HfZrS2Se2 (space group C2/m), on the lattice of HfVS2Se2
functional: PBEsol
theoretical band gap E_g: 0.00 eV

BiGaO3 (space group R3c)
functional: HSE06
theoretical band gap E_g: 4.29 eV

ordered Zn0.5Hg0.5S (space group I-42d)
functional: HSE06
theoretical band gap E_g: 1.61 eV

ZrZnBi (space group I4/mmm)
functional: HISS+SOC
theoretical band gap E_g: 0.00 eV

Cu3Si2 (space group R-3m)
functional: WC
theoretical band gap E_g: 0.00 eV

Sb2S2Se (space group R-3m)
functional: HSE12
theoretical band gap E_g: 1.03 eV
measured: Sb2S2Se (alloy, Pnma): band gap 1.42 eV (film, optical transmission)

silver indium telluride (space group I-42d), uniaxial strain ∥ [110]: +2.25%, transverse dimensions constant
functional: PBEsol+D3(BJ)
remark: doubtful: the gap is so narrow that the bands may be crossed or inverted
theoretical band gap E_g: 0.12 eV
measured: unstrained AgInTe2 (I-42d): band gap 1.0 eV (bulk)

Sc2TiSnN (space group P4/mmm)
functional: PBEsol
theoretical band gap E_g: 0.00 eV

CaNiOS (space group Cmc21)
functional: LDA
theoretical band gap E_g: 0.00 eV

Ag2In3Sn (space group Fmm2)
functional: r2SCAN-L
theoretical band gap E_g: 0.00 eV

Pb2CdS2Se (space group P1)
functional: HSE06
theoretical band gap E_g: 1.50 eV

Na2CuSbS4 (space group I-42m)
functional: HSE06
theoretical band gap E_g: 1.96 eV

CdZn2S2Se (space group C222)
functional: HSE06
theoretical band gap E_g: 1.84 eV

NaAlPH (space group P63mc)
functional: HSE06
theoretical band gap E_g: 3.16 eV

V2ZrN (space group Cmmm)
functional: LDA
theoretical band gap E_g: 0.00 eV

gallium niobate (space group I-4), in the GaVO4 lattice
functional: HISS
theoretical band gap E_g: 7.35 eV